First-principles data

In the lab, MoC (phase not stated) shows a density of 9.15 g/cm³ (298 K). Within r2SCAN, molybdenum monocarbide (P42mc, tetragonal) is found to have a theoretical density of 8.67 g cm⁻³, a signed distance to the hull of all other phases (positive above) of 21 meV/atom, a cohesive energy of the solid of 6.76 eV atom⁻¹ and a density of states at the Fermi energy of 0.17 per eV per atom.
high-temperature yttrium borate (C2/c, monoclinic) was studied in an estimate of Ce³⁺'s light (PBEsol ΔSCF and a learned potential's force constants), where its estimated Ce³⁺ Stokes shift equals 0.13 eV and its estimated spectral width of each of the two luminescence bands of trivalent cerium at 300 K equals 149 meV.
Within r2SCAN+rVV10, NaY2I2Cl (I4/mmm, tetragonal) is found to have a bulk elastic modulus of 28 GPa.
TiTc2Si (Fm-3m, cubic) was studied in r2SCAN, where its net magnetization equals 0.0 μB/atom.
Within r2SCAN+rVV10, Cs2Th2Se5 (Cmc21, orthorhombic) is found to have a bulk elastic modulus of 28 GPa.
Nb9O21(PO4) (C2, monoclinic) was studied in the study of doping limits (r2SCAN, against HSE06's band edges), where its E_F − E_V at the p-type doping limit equals 1.64 eV.
Within r2SCAN, the (0001) surface of Ag8Ru8O27 (R3m) is found to have a surface energy of 0.9 J/m2.
Y3Mn2Co4 (I41/amd, tetragonal) was studied in r2SCAN, where its maximum local moment m_max equals 3.26 μ_B, its spontaneous magnetization equals 0.77 T, its magnitude of the spin polarization at the Fermi level equals 50 % and its ferromagnetic stabilization energy relative to the lowest competing magnetic order equals 67 meV per magnetic atom.
A neutral Pd vacancy in CaPd5 (P6/mmm) was studied in r2SCAN with the RPA's correction, where its V_Pd formation energy (RPA-corrected) equals 1.22 eV.
Within r2SCAN, H2Si2C2O (P-3m1, trigonal) is found to have a net magnetization of 0.0 μB/atom.
Within r2SCAN, Mn2Os3Si (Immm, orthorhombic) is found to have a theoretical density of 15.00 g cm⁻³, a signed distance to the hull of all other phases (positive above) of 4 meV/atom, a cohesive energy of the solid of 6.12 eV atom⁻¹ and a density of states at the Fermi energy of 0.46 per eV per atom.
Within r2SCAN+rVV10, K5LaBi4Te10 (C2/m, monoclinic) is found to have a modulus of elasticity in shear of 17 GPa and a Young's modulus of 43 GPa.
Within the study of doping limits (r2SCAN+rVV10, against HSE06's band edges), HgCdP4 (P21/c) is found to have an E_F − E_V at the p-type doping limit of -0.76 eV.
Within r2SCAN, Ag7MnTiV7O8F32 (P1, triclinic) is found to have a modulus of elasticity in shear of 11 GPa and a Young's modulus of 29 GPa.
FrAsS3 (Immm, orthorhombic) was studied in r2SCAN+rVV10, where its net magnetization equals 0.0 μB/atom.
SrY2Sc2Si2S (P4/nmm, tetragonal) (compare: mixture) was studied in RPBE, where its DFT-RPBE band gap energy E_g equals 0.00 eV.
Within HSE06, Ca5Cu4AuN5 (P42/m) is found to have a calculated lowest direct bandgap of 1.26 eV and a calculated SOC-corrected band gap of 1.10 eV.
The (213) surface of V4Mo3Tc (I4/mmm) was studied in r2SCAN, where its E_vac − E_F equals 4.0 eV.
Within r2SCAN, Gd2O2(SO4) (C2/c, monoclinic) (remark: without LO-TO splitting) is found to have a highest phonon wavenumber at q = 0 (without LO–TO splitting) of 1176 cm⁻¹.
Within a learned potential, on slabs that it relaxed and DFT didn't, ZrTaC2 (R-3m, rhombohedral) is found to have a Wulff-averaged surface energy from slabs optimized by a machine learning interatomic potential without DFT relaxation of 2.05 J/m2, a relative area of the predominant {hkl} family on the equilibrium crystal shape (ECS), from MLIP-optimized slabs without DFT reoptimization of 100 %, a flatness of the equilibrium crystal shape from slabs relaxed with a machine-learning potential rather than DFT of 1, a Wulff shape elongation (MLIP-relaxed slabs, no DFT relaxation) of 1.01 and a Wulff shape sphericity (MLIP-relaxed slabs, no DFT relaxation) of 0.81.
Within r2SCAN, Al2GeO5 (Cc, monoclinic) is found to have a heat of formation of -2.7 eV atom⁻¹.
Within r2SCAN+rVV10, the (001) surface of Bi2MgTe4 (Cmc21) is found to have a surface energy of 0.2 J/m2.
Within HSE06, as a correction to r2SCAN+rVV10, the Ag2MnSiSe4 (0 1 0) surface (Pmn21, orthorhombic) is found to have an IP_HSE06 of 5.85 eV and a HSE06 electron affinity of the most stable surface of 3.84 eV.
the ordered Hf0.75Zr0.25O2 (0 0 1) surface (I-42m, tetragonal) (slab: large) was studied in the study of adsorption in HSE06+D4 (starting from r2SCAN's structures) (remark: on one of two sides that nearly tie), where its F* adsorption energy ΔE_ads (hybrid DFT, HSE06+D4) equals 1.30 eV.
ZrTaC (F-43m) was studied in r2SCAN, where its net magnetization equals 0.0 μB/atom.
Cs3K(SO4)Te (Pmn21, orthorhombic) was studied in HSE06, where its atomic volume equals 29 Å³/atom.
Within DD-r2SCANH with spin-orbit coupling, HgCdBe3Se5 (C2221, orthorhombic) is found to have a calculated E_g of 2.8 eV.
Within r2SCAN, from the Fermi surface, HfCoGe (Pnma) is found to have a direction-averaged plasma frequency of 1.76 eV.
Ta3Sn (P4/nmm) was studied in r2SCAN, where its theoretical density equals 14.43 g cm⁻³, its signed distance to the hull of all other phases (positive above) equals 134 meV/atom, its cohesive energy of the solid equals 6.73 eV atom⁻¹ and its density of states at the Fermi energy equals 0.87 per eV per atom.
Na2TlPt3Ir3B7N7Te12 (P3, trigonal) was studied in HSE06, where its calculated lowest direct bandgap equals 0.55 eV.
Within r2SCAN, W2Si3 (I4/mmm, tetragonal) is found to have a theoretical density of 10.98 g cm⁻³, a signed distance to the hull of all other phases (positive above) of 220 meV/atom, a cohesive energy of the solid of 6.05 eV atom⁻¹ and a density of states at the Fermi energy of 0.58 per eV per atom.
The (100) surface of CoNiSi4 (P4/mmm) (no spin) was studied in r2SCAN, where its surface energy equals 1.8 J/m2.